How well do first-principles methods describe KCd4As3 (R-3m)?

### Lattice constant a
| source | value | notes |
|---|---|---|
| r²SCAN | 4.499 Å | calculated |
| measured | 4.471 Å | 200 K, diffraction |

### Volume
| source | value | notes |
|---|---|---|
| PET-OMAD-S (machine-learned potential) | 25.68 Å³/atom | calculated |
| r2SCAN+rVV10 | 25.84 Å³/atom | calculated |
| GGA-PBEsol | 25.69 Å³/atom | calculated |
| r²SCAN | 26.42 Å³/atom | calculated |
| GGA-PBE | 27.36 Å³/atom | calculated |
| measured | 25.91 Å³/atom | 200 K, diffraction |

### Lattice constant c
| source | value | notes |
|---|---|---|
| r²SCAN | 36.19 Å | calculated |
| measured | 36.069 Å | single crystal, X-ray diffraction |
| measured | 35.91 Å | 200 K, diffraction |